Calculated properties

When Ag7F48GaK24 (P-1) is calculated with r²SCAN, the average volume per atom is 16.4 Å^3/atom.
We ran optB86b-vdW on Bi4LiPt2 (R-3m) and found that its average volume per atom is 24.8 Å^3/atom.
When LiRh2Sb (Fm-3m) is calculated with r²SCAN, the average volume per atom is 14.4 Å^3/atom.
When Ca16O48VZr15 (P-1) is calculated with r2SCAN0, the average volume per atom is 12.6 Å^3/atom.
When ordered MgTe0.25Se0.5S0.25 (P-4m2) is calculated with r²SCAN, the average volume per atom is 27.0 Å^3/atom.
We ran r2SCAN+rVV10 on La2Rh4SnSb3 (P-4m2) and found that its average volume per atom is 21.5 Å^3/atom.
When Cu2GeMgSe4 (I-42m) is calculated with HSE06+D3, the average volume per atom is 21.8 Å^3/atom.
We ran PBEsol on Cr2Ti (Fd-3m) and found that its average volume per atom is 13.0 Å^3/atom. As measured, Cr2Ti (P63/mmc) has a volume of 14.05 Å³/atom (diffraction).
When Ce2N3Zr (Immm) is calculated with r²SCAN, the average volume per atom is 14.6 Å^3/atom.
When PrMnCoGe2 (I-4m2) is calculated with r²SCAN, the average volume per atom is 17.9 Å^3/atom.
When Fe2TiO5 (Cmcm) is calculated with r2SCAN+U, the average volume per atom is 11.5 Å^3/atom. As measured, it has a volume of 11.32 Å³/atom (diffraction).
We ran r²SCAN on Al3Hf5Ni (P63/mcm) and found that its average volume per atom is 18.8 Å^3/atom.